First-principles data

r2SCAN run on BaGe7P12 (R-3, rhombohedral) finished: lattice constant a = 12.73 Å, lattice constant c = 9.331 Å [experimental value: a = 12.631 Å (powder X-ray diffraction)]
PET-OMAD-S (machine-learned potential) run on Ti2TaNbC4 (Pmmm), neutral Nb-on-Ta antisite, 32-atom cell, from the pure elements finished: defect formation energy = 0.28 eV
rVV10 run on FeNiSe4 (C2/m, monoclinic) finished: net moment = 0.23 μB per atom
r2SCAN+D3(BJ) run on LaH2Cl, neutral H vacancy (6-fold site) in a sheet, 72-atom cell finished: theoretical widest gap near the Fermi level = 1.606 eV, theoretical gap between filled and empty levels = 0.922 eV
LDA run on AgNi3SbSn2 (Cm, monoclinic) finished: density of states within about 0.2 eV of the Fermi level = 0.487 states/eV per atom
r2SCAN run on Mo3V2(10-11) surface (R-3m, rhombohedral), 10.8 Å thick film finished: density of states within about 0.2 eV of the Fermi level = 0.849 states/eV per atom
vdW-DF3-opt2 run on C2GaSbSc4(11-20) surface (P-6m2, hexagonal), 8.3 Å thick film finished: density of states within about 0.2 eV of the Fermi level = 0.415 states/eV per atom
r2SCAN run on C7Nb2Ta5 (R-3m, rhombohedral) finished: lattice constant a = 3.159 Å, lattice constant c = 54.18 Å
r2SCAN+SOC run on Cu2Nb(11-20) surface (P6/mmm, hexagonal), 4.2 Å thick film finished: density of states within about 0.2 eV of the Fermi level = 1.140 states/eV per atom
HSE12s run on FeInRh2(110) surface (Fm-3m, cubic), 8.7 Å thick film finished: density of states within about 0.2 eV of the Fermi level = 0.297 states/eV per atom, spin polarisation near the Fermi level = 22.45 %, largest spin moment on one atom = 3.877 μB
PBEsol run on PdV (P4/nmm, tetragonal) finished: density of states within about 0.4 eV of the Fermi level = 1.010 states/eV per atom
PBEsol run on SiGe (C2/m), (001) surface, 20.1 Å film, hydrogen-capped finished: shortest distance between two atoms other than H = 2.345 Å